Calculated properties

r²SCAN+D4 run on tetragonal CuPS3 (P42/mnm), at 8 GPa finished: computed band gap = 1.11 eV [measured: CuPS3 (P42/mnm) at ambient pressure: band gap = 2.2 eV (298 K, UV-vis diffuse reflectance)]
BLYP run on tetragonal SrCu2Te2 (I4/mmm) finished: energy of formation = -0.62 eV per atom
LAK run on L12 Mn3Ge (Pm-3m), -2.4% uniaxial strain along [001] (remark: doubtful) finished: energy relative to the unstrained cell = 0.522 meV/atom, uniaxial stress, positive in tension = -0.665 GPa
optPBE-vdW run on Se2Te (C2) (remark: doubtful: it relaxed to a cell whose proportions differ from the given one's by over 8%; without LO-TO splitting) finished: top optical phonon = 174 cm⁻¹
LDA run on tetragonal AgInSn2 (P4/mmm) (remark: without LO-TO splitting) finished: top optical phonon = 115 cm⁻¹
PET-OMAD-S (machine-learned potential) run on orthorhombic InBiO4 (Cmmm) (remark: without LO-TO splitting) finished: top optical phonon = 646 cm⁻¹
mBEEF run on cubic Ta3Mo5 (Im-3m) finished: volume = 16.0 Å³ per atom
PET-OMat-S (machine-learned potential) run on rhombohedral Ag3CuS2 (R-3m) finished: volume = 24.9 Å³ per atom [measured: Ag3CuS2 (I41/amd): volume = 18.41 Å³/atom (diffraction)]
TM run on tetragonal Y3InSc4Te4 (I4mm) finished: volume = 24.9 Å³ per atom
WC run on Al4P3As (P-4m2) finished: computed smallest direct gap = 1.374 eV
HSE06 run on monoclinic In4B2N4AsP (Cm) finished: computed smallest direct gap = 0.427 eV
MACE-MPA-0 (machine-learned potential) run on hexagonal Ca2PdAuP2 (P-6m2) finished: energy of formation = -0.96 eV per atom